Computed values

PET-MAD-S 1.6+D3(BJ) (machine-learned potential) gives rhombohedral potassium niobate (No. 160) ((0001) plane strained biaxially by -0.75%) a volume of 12.8 Å³/atom. Experiment gives unstrained KNbO3 (P4mm) a volume of 12.98 Å³/atom (diffraction).

rSCAN predicts that YGa₂ (No. 191) has a volume of 20.8 Å³/atom. In experiments on YGa2 (P6/mmm), the volume is 21.05 Å³/atom (diffraction).